Simulation summary

trigonal ZnMgO2 in P3m1 (-2% biaxial strain in the (0001) plane) was studied in TASK, where its theoretical electronic band gap equals 3.07 eV. When Mg0.5Zn0.5O (alloy) is measured, the band gap is 4.5 eV (film, metastable solid solution).
Within HSE06, tetragonal Pt2Si in I4/mmm (+2% uniaxial strain along [001]) is found to have a theoretical electronic band gap of 0.00 eV.
Within OFR2, Co3CuAl2 in P4mm (+3% biaxial strain in the (001) plane, other dimensions held) is found to have an average DOS within approximately ±0.2 eV of the Fermi level of 0.699 states/eV per atom, a DOS spin polarization near E_F of -37.21 %, a max. atomic spin moment m_s of 1.566 μ_B, an E(ε) − E(0) of 19.57 meV/atom and a ⟨σ_∥⟩ (tension positive) of 9.558 GPa.
Within LDA, monoclinic Ge2TeSe4S2 in C2 is found to have an average DOS within approximately ±0.2 eV of the Fermi level of 0.130 states/eV per atom.
trigonal InAl5As3Bi3 in P3m1 was studied in PBEsol, where its B_0 equals 52 GPa.
orthorhombic AuPtBa2 in Amm2 (at 6 GPa) was studied in r2SCAN+SOC, where its theoretical electronic band gap equals 0.00 eV.
tetragonal IrMo7 in I4/mmm was studied in HSE06, where its average DOS within approximately ±0.2 eV of the Fermi level equals 0.808 states/eV per atom.
Within HSEsol, tetragonal Pt3P2 in P-4m2 is found to have a theoretical electronic band gap of 0.00 eV.
AuZn3 in P63/mmc was studied in PBEsol, where its electrical resistivity at 300 K equals 5.9 micro-ohm cm.
tetragonal Al5RhTi in P4/mmm was studied in SCAN, where its enthalpy of formation equals -0.65 eV per atom.
tetragonal Sn3Ge2C in I-4m2 (+1% uniaxial strain along [001]) was studied in HSE06, where its theoretical electronic band gap equals 0.00 eV.
Within PBEsol, trigonal Al2GaP2As in P3m1 is found to have a volume per atom of 21.1 Å³/atom.
Within r2SCAN, monoclinic Si in P21/m (at 4 GPa) (remark: without LO-TO splitting) is found to have a highest optical phonon frequency at Γ of 578 cm-1. In experiments on Si (Fd-3m) at ambient pressure, the highest zone-centre phonon is 520.9 cm⁻¹ (Raman).
monoclinic InNaMg2Se4 in Cm was studied in PBEsol (remark: doubtful), where its hole conductivity effective mass (directional harmonic mean) equals 1.125 m_e.
Within r2SCAN, tetragonal MoW5 in P4/mmm (on the lattice of Nb5Mo) is found to have an electrical resistivity at 300 K of 9.1 micro-ohm cm.
Within PET-MAD-S 1.6 (machine-learned potential), In2Ga2NSb3 in P3m1 (remark: without LO-TO splitting) is found to have a highest optical phonon frequency at Γ of 541 cm-1.
Within DD-r2SCANH, InGa7Se6S2 in P3m1 (at 2 GPa) is found to have a theoretical smallest valence-to-conduction band gap at the same k-point of 2.075 eV.
Within rVV10, Ca3AsBrCl2 in P4/mmm is found to have an elastic stiffness coefficient c13 of 13.22 GPa, an elastic stiffness coefficient c33 of 97.68 GPa, an elastic stiffness coefficient c44 of 19.26 GPa, a Hill-averaged Poisson ratio of 0.233, a v_L (polycrystal) of 5.023 km s⁻¹ and an aggregate shear-wave velocity V_S of 2.964 km s⁻¹.
orthorhombic CaKBr3 in Cmcm was studied in optB88-vdW (remark: doubtful: it includes the strain energy of another functional's geometry), where its enthalpy of formation equals -2.31 eV per atom.
Within LDA, hexagonal IrRuNb in P63/mmc is found to have an average DOS within approximately ±0.2 eV of the Fermi level of 0.619 states/eV per atom.
rhombohedral Al6CuAuBa2 in R-3m was studied in OFR2 (remark: doubtful: it includes the strain energy of another functional's geometry), where its enthalpy of formation equals -0.28 eV per atom.
Within r2SCAN, monoclinic NbOIBr2 in C2 is found to have a hole conductivity effective mass (directional harmonic mean) of 1.714 m_e.
Within PET-OMAD-S (machine-learned potential), monoclinic In3P2Sb in Cm is found to have a volume per atom of 28.2 Å³/atom.
Within r2SCAN, SrAu2Sn2 in I4/mmm is found to have a volume per atom of 25.3 Å³/atom.